First-principles data

KLaHf2O6 [Amm2] was studied in DFT (PBE), where its mean atomic volume equals 14.1 A^3/atom.
InGaN2 [P-4m2, tetragonal] (at 1.5 GPa) was studied in r2SCAN meta-GGA, where its mean atomic volume equals 13.3 A^3/atom.
Within r²SCAN+D3(BJ), RhRu11 [Amm2, orthorhombic] ((010) plane strained biaxially by +1.2%) is found to have a mean atomic volume of 13.6 A^3/atom.
Experiment gives unstrained VLuO4 (I41/amd) a volume of 12.80 Å³/atom (298 K, diffraction). zircon-type VLuO4 [I41/amd, tetragonal] (uniaxial strain ∥ [001]: +1.5%) was studied in PET-OMat-S (machine-learned potential), where its mean atomic volume equals 13.1 A^3/atom.
Cu3AgPt [R3m, rhombohedral] was studied in EAM (force field), where its mean atomic volume equals 13.5 A^3/atom.
wolframite-type TaScO4 (uniaxial strain ∥ [001]: +3%) was studied in r2SCAN meta-GGA, where its mean atomic volume equals 11.9 A^3/atom.
Within SevenNet-0 (machine-learned potential), Na2TaNbO6 [Pmm2] (at 9 GPa) is found to have a mean atomic volume of 12.2 A^3/atom.
Ga4InN5 [R3m, rhombohedral] was studied in GFN1-xTB (tight binding), where its mean atomic volume equals 13.7 A^3/atom.
Within DFT (PBEsol), Cu3Si [P-6m2, hexagonal] is found to have a mean atomic volume of 11.9 A^3/atom.
In the lab, CuInO2 (R-3m) at ambient pressure shows a volume of 13.60 Å³/atom (diffraction). Within revTPSS, CuInO2 [Cmc21] (at 2.5 GPa) is found to have a mean atomic volume of 12.8 A^3/atom.
MoW3Ge3Si5 [P4mm, tetragonal] ((001) plane strained biaxially by +2.4%) was studied in PET-OMAD-S (machine-learned potential), where its mean atomic volume equals 14.5 A^3/atom.
Within DFT-LDA, AgKBr2 [P-3m1, trigonal] is found to have a mean atomic volume of 26.8 A^3/atom.